Calculated properties

- HfTiO4 (space group I-4m2), +2% uniaxial strain along [001], other dimensions held: PBEsol lowest q = 0 optical phonon frequency ν_opt (minus sign if imaginary) -116.3 1/cm
- niobium phosphide (NbP) (space group I4_1md), (100) plane strained biaxially by -4.5%, remaining dimensions unchanged: PBE (remark: without LO-TO splitting) highest Γ-point phonon frequency 426 1/cm [observed: unstrained NbP (I41md): highest zone-centre phonon = 391 cm⁻¹ (single crystal, Raman at room temperature)]
- 4H-SiC (space group P63mc), +1% uniaxial strain along [0001]: EDIP (force field) strain energy 1.300 meV atom⁻¹, σ (uniaxial, tension positive) 4.041 GPa
- MnNiSb2 (space group P-3m1): PBE (remark: not the ground state; doubtful) mean carrier speed at the Fermi energy 4.462 10⁵ m/s
- ruthenium nickel silicide (RuNiSi2) (space group P2_1), -2% [001] uniaxial strain: MACE-MPA-0 (machine-learned potential) lowest q = 0 optical phonon frequency ν_opt (minus sign if imaginary) 107.0 1/cm
- GeSc4Te7 (space group P-3m1): LDA average volume per atom 28 Å3/atom
- Cu-Ga-Sn compound CuGaSn (space group I4mm): PBEsol formation energy from the elements 0.1 eV per atom
- CsNaSeO4 (space group P-3m1): AM05 theoretical band gap E_g 3.1 eV